Calculated properties

| Crystal | Symmetry | experiment | Functional | Result |
|---|---|---|---|---|
| CuY | No. 221 | C11 116 GPa, C12 48.4 GPa (300 K, experiment quoted from Morris et al. 2004), C44 32.3 GPa (300 K, experiment quoted from Morris et al. 2004) | PET-OMAD-S (machine-learned potential) | shear modulus (Hill average) 33.67 GPa; Young's modulus (Hill average) 87.45 GPa; elastic constant C11 111.9 GPa; elastic constant C12 52.62 GPa; elastic constant C44 36.68 GPa; highest zone-centre vibration of the computed cell 162.3 cm⁻¹ |
| Ru2MoHf3 | No. 123 | - | HSE12s | shear modulus (Hill average) 81.31 GPa; Young's modulus (Hill average) 214.6 GPa; elastic constant C11 312.9 GPa; elastic constant C12 177.6 GPa; elastic constant C13 114.2 GPa; elastic constant C33 349.6 GPa |
| Ga4Zr3HfSb4 | No. 107 | - | PET-MAD-S 1.6 (machine-learned potential) | shear modulus (Hill average) 45.45 GPa; Young's modulus (Hill average) 115.1 GPa; elastic constant C11 182.1 GPa; elastic constant C12 -9.23 GPa; elastic constant C13 66.97 GPa; elastic constant C33 126.6 GPa |
| V4Cr | I4/m | - | PET-OMat-S (machine-learned potential) | shear modulus (Hill average) 23.33 GPa; Young's modulus (Hill average) 67.12 GPa; elastic constant C11 232.7 GPa; elastic constant C12 175.2 GPa; elastic constant C13 135.4 GPa; elastic constant C33 281.7 GPa |